First-principles data

r²SCAN predicts that InFeO3 [R32] (remark: not the ground state) has a magnetic moment per atom of 1.00 μB/atom.
PBE+U gives Mg2FeNi3O8 [R-3m] a magnetic moment per atom of 0.57 μB/atom.
r²SCAN gives MnI2O6 [P21] a magnetic moment per atom of 0.00 μB/atom.
GGA-PBEsol gives Ti2BaSb2S [P4/mmm] (-0.8% [001] uniaxial strain) a magnetic moment per atom of 0.28 μB/atom.
GGA-PBE gives CuSnO3 [R-3] (remark: not the ground state) a magnetic moment per atom of 0.00 μB/atom.
HSE06 predicts that post-perovskite CoNaF3 has a magnetic moment per atom of 0.60 μB/atom.
GGA-PBE predicts that NiCoFe2 [P2/m] has a magnetic moment per atom of 1.94 μB/atom.
WC predicts that Cr2Br5 [C2/c] has a magnetic moment per atom of 1.00 μB/atom.
GGA-PBE gives Co7Pt2Fe2Mn [Pmm2] (applied [100]–[010] shear of +4.5%) a magnetic moment per atom of 1.75 μB/atom.
rev-vdW-DF2 gives FeCl2 [R-3m] ((0001)-plane biaxial strain: +1.5%, cell clamped out of plane) a magnetic moment per atom of 1.33 μB/atom. When unstrained FeCl2 (R-3m) is measured, the saturation moment per atom is 1.467 μB (single crystal, in a saturating field, 4.2 K, saturation magnetisation above the metamagnetic transition).
rev-vdW-DF2+U gives cubic perovskite MnKF3 (ferromagnetic) a magnetic moment per atom of 1.00 μB/atom.
r²SCAN gives Fe2Zr [Fd-3m] (same cell size and shape as ZrV2) a magnetic moment per atom of 1.26 μB/atom. When unstrained Fe2Zr (cubic Laves, Fd-3m) is measured, the saturation moment per atom is 1.04 μB (polycrystal, 4.2 K, saturation magnetization).